crystal & symmetry & case & theory & calculated min. direct gap [eV] & lab value \\
\hline
cubic boron arsenide & - & [111] axis strained by +3.6%, remaining dimensions unchanged & HSE06@PBE & 3.427 & unstrained BAs (zinc blende, F-43m): smallest direct gap 4.12 eV (300 K, spectroscopic ellipsometry) \\
LuCuS$_2$ & P3m1 & using the ScCuS$_2$ cell parameters & HSE06 & 3.057 & - \\
LiBaAs & P-6m2 & - & GW (G₀W₀@PBE) & 1.135 & - \\
c-boron nitride & - & (001) in-plane biaxial strain of -4.5% & GW (G₀W₀@PBE) & 11.07 & BN (hexagonal (layered), P63/mmc): smallest direct gap 6.42 eV (film, 300 K, photocurrent excitation spectroscopy) \\